According to TASK, NiAs-type barium monoxide [P6_3/mmc, No. 194] has a median energy of optical transitions of 9.684 eV.
At the optB86b-vdW level, manganese iodide (MnI2) [C2/m, No. 12] (at the lattice parameters of MnAt2) shows a largest local spin magnetic moment μ_spin of 4.329 μ_B. Experiment gives unstrained MnI2 (trigonal, P-3m1) an ordered moment of 4.6 μB (for Mn, 1.3 K).
According to rev-vdW-DF2, zinc(II) selenide (ZnSe) [P-3m1, No. 164] has a cell volume per atom of 24 Å^3/atom. Measurements on ZnSe (F-43m) find a volume of 22.55 Å³/atom (diffraction).
According to PET-MAD-S 1.6 (machine-learned potential), Au3Ag2Zn [Cmmm, No. 65] (uniaxial [100] strain of -1%) has an E_strained − E_unstrained of 0.262 meV atom⁻¹ and an applied uniaxial stress (σ > 0 for tension) of -0.486 GPa.
At the r2SCAN level, MoRuIrO6 [P3m1, No. 156] shows a cell volume per atom of 10 Å^3/atom.
At the MS1 level, β-GaS [P63/mmc] (-1.5% uniaxial strain along [11-20]) shows an electron band mass of 0.50 m_0.
According to r2SCAN, Sc3VO6 [R3, No. 146] has a formation energy of -3.5 eV/atom.
According to PET-OMat-S (machine-learned potential), FeCoSn [P3m1] has a formation energy of 0.1 eV/atom.
At the r2SCAN level, Sr2NiO3Br [P4/nmm, No. 129] shows a formation energy of -2.3 eV/atom.
According to r2SCAN, tetragonal β-bismuth(III) oxide has a unit cell dimension a of 7.852 angstrom, a cell length c of 5.626 angstrom, a calculated density of 8.923 g/cm3 and an average nearest-neighbour interatomic distance of 2.120 angstrom. When it is measured, a = 7.741, c = 5.634 Å (β) and the density is 9.14 g/cm³ (β, tetragonal).
According to r²SCANh, aluminum nitride (AlN) [Fm-3m, No. 225] has a calculated E_g of 6.3 eV. In experiments on AlN (phase not stated), the band gap is 6.2 eV (extrapolated to 0 K, Varshni fit).
At the HSE06 level, NaInAs [C2/m, No. 12] shows a calculated lowest direct bandgap of 0.920 eV and a hole effective mass (harmonic mean over directions) of 0.402 m_0.